Q: What does HSE06 give for a substitutional sulfur impurity at the selenium site (site 1 of 2) in monoclinic Sc3SbSe2 [C2/c, No. 15] (substitution level 1/12)?
A: The substitution energy E_sub is -0.62 eV.

Q: What does GGA-PBEsol give for a substitutional niobium impurity at the vanadium site (next to 4 Al and 8 V) in monoclinic V5Al3 [C2/m, No. 12] (substitution level 1/20)?
A: The density of states N(E) averaged over approximately E_F ± 0.4 eV is 0.889 states/eV per atom.

Task: estimate the HSE06 result for monoclinic strontium molybdate(VI) [P21/c, No. 14].
Answer: average volume per atom 15.8 Å3/atom
In the lab, SrMoO4 (I41/a) shows a volume of 14.71 Å³/atom (diffraction).

Task: estimate the HSE06 result for the (10-10) surface of Pb3CdS2Se2 [R-3m] (6.0 Å film).
Answer: mean nearest-neighbor separation 2.665 angstrom, film thickness (nucleus to nucleus) 7.079 angstrom and minimum distance between any two atoms 2.401 angstrom

Task: estimate the OFR2 result for monoclinic TaNbMo2S7Se [Cm, No. 8] (remark: doubtful: it includes the strain energy of another functional's geometry).
Answer: E_mix (ref. Ta2Mo2S7Se and Nb2Mo2S7Se, both Cm) 0.790 meV/atom

Q: What does r2SCAN+rVV10 give for tetragonal WCr(001) surface [P4/nmm, No. 129] (18.0 Å thin film)?
A: The density of states N(E) averaged over approximately E_F ± 0.2 eV is 0.843 states/eV per atom.

Task: estimate the GGA-PBEsol result for a neutral missing sulfur atom (site 2 of 2) in monoclinic Y4SiSeS2 [P2/m, No. 10] (32-atom supercell).
Answer: density of states N(E) averaged over approximately E_F ± 0.4 eV 0.349 states/eV per atom

Task: estimate the GGA-PBEsol result for monoclinic FePt2Ni6(100) surface [C2/m, No. 12] (7.7 Å thin film).
Answer: magnetization M 0.87 μ_B/atom

Task: estimate the HSE06 result for monoclinic NaSnF2Cl [P21/m, No. 11].
Answer: theoretical energy gap 4.52 eV

Task: estimate the r²SCAN result for a substitutional iron impurity at the molybdenum site (next to 2 Mo and 6 V) in rhombohedral V3Mo4 [R-3, No. 148] (substitution level 1/16).
Answer: a 11.45 angstrom, lattice parameter c 5.300 angstrom, doped-site bond distance d_avg, averaged over the 8 nearest neighbours 2.628 angstrom and lattice volume change on a per-atom basis -1.208 %

Q: What does r²SCAN give for tetragonal Y3Pd2Al(110) surface [P4/mmm, No. 123] (9.8 Å thin film)?
A: The mean nearest-neighbor separation is 2.909 angstrom, the film thickness (nucleus to nucleus) is 7.586 angstrom and the minimum distance between any two atoms is 2.802 angstrom.

Q: What does TASK give for a substitutional iodine impurity at the sulfur site in rhombohedral ordered Cs2S0.5Se0.5 [R-3m, No. 166] (substitution level 1/4) (remark: doubtful)?
A: The theoretical maximum bandgap in the neighbourhood of the Fermi energy is 2.400 eV.

Q: What does GGA-PBEsol give for a neutral missing hafnium atom (next to 4 C and 2 N) in tetragonal HfZrCN [I-4m2, No. 119] (32-atom supercell)?
A: The density of states N(E) averaged over approximately E_F ± 0.4 eV is 0.247 states/eV per atom.

Q: What does r²SCAN give for a neutral missing oxygen atom (next to 2 Pt and 1 Ru) in monoclinic RuPtO4 [P21/c, No. 14] (24-atom supercell)?
A: The average nearest-neighbor outward relaxation at the defect site is -0.082 angstrom and the max. displacement of host atoms is 0.133 angstrom.

Q: What does GGA-PBEsol give for the (010) surface of Ta3V2Mo3 [Immm] (11.2 Å film)?
A: The surface energy γ is 2.88 J m-2.

Task: estimate the HSE06 result for a neutral missing germanium atom in monoclinic La2AuGe [P21/m, No. 11] (supercell size: 32 atoms, reference: pure elements) (remark: doubtful: it includes the strain energy of another functional's geometry).
Answer: energy of formation 2.27 eV

Q: What does GGA-PBEsol give for LaCuHf2N4 [Cmcm]?
A: The average volume per atom is 12.4 Å3/atom.

Q: What does r²SCAN give for cubic BaAuGa [P213, No. 198]?
A: The density of states N(E) averaged over approximately E_F ± 0.4 eV is 0.366 states/eV per atom.

Q: What does r²SCAN give for the (10-11) surface of Pd7Ag6 [R-3m] (4.4 Å film)?
A: The theoretical energy gap is 0.00 eV.

Task: estimate the SevenNet-l3i5 (machine-learned potential) result for tetragonal AgIn5 [P4/mmm, No. 123].
Answer: average volume per atom 25.7 Å3/atom

Q: What does SOGGA11 give for rhombohedral Pd4CoCu3O8 [R-3m, No. 166]?
A: The magnetization M is 0.10 μ_B/atom.

Q: What does r²SCAN give for tetragonal Fe13Co3 [P4/mmm, No. 123]?
A: The elastic constant C13 is 153.3 GPa, the elastic constant C33 is 274.5 GPa, the elastic constant C44 is 123.9 GPa, the largest local spin magnetic moment μ_spin is 2.849 μB, the ν (Hill average) is 0.293 and the polycrystalline longitudinal elastic wave velocity v_l is 6.269 km/s.

Task: estimate the MVS result for orthorhombic PtGeS(100) surface [Pca21, No. 29] (11.7 Å thin film).
Answer: IP 5.08 eV

Task: estimate the vdW-DF-cx result for the (001) surface of AgS2 [Pa-3] (6.1 Å film).
Answer: surface energy γ 0.54 J m-2